DFT results

NbTaCaBaO$_6$ (F$\bar{4}$3m); SOGGA; volume: 13 Å³ per atom
cobalt metagermanate (Cmcm); DFT-r2SCAN (remark: not the ground state); maximum local spin moment: 2.673 μ_B [measured: CoGeO3 (C2/c): ordered moment = 2.86 μB (single crystal, for Co, 3 K, single-crystal neutron diffraction)]
Ru$_2$Si (P6$_3$/mmc); LAK (remark: doubtful: it includes the strain energy of another functional's geometry); formation energy per atom: -0.1 eV atom⁻¹
Nb2Ru (P-3m1); PBEsol+DMFT; maximum PM-phase persistent d-shell moment: 0.050 μ_B; max. d-shell μ$_{inst}$: 1.724 μ_B; mass enhancement m*/m: 1.115